1. K4Cu3O6 (C2/m): r2SCAN meta-GGA volume per atom 17.0 Å3/atom
2. strontium tantalum oxynitride (Pmc2_1): r2SCANh computed E_gap 2.35 eV [measured: SrTaO2N (alloy, I4/mcm): band gap 2.11 eV]
3. Cr2NbO6 (P42/mnm): r2SCAN+U site magnetic moment (max.) 2.15 μB, saturation magnetization 0.62 T, modulus of the electron spin polarization P(EF) 100 %, lowest energy among non-FM spin configurations, referenced to FM 35.5 meV per magnetic atom
4. LiZr2Cu4 (R-3m): r2SCAN meta-GGA volume per atom 15.3 Å3/atom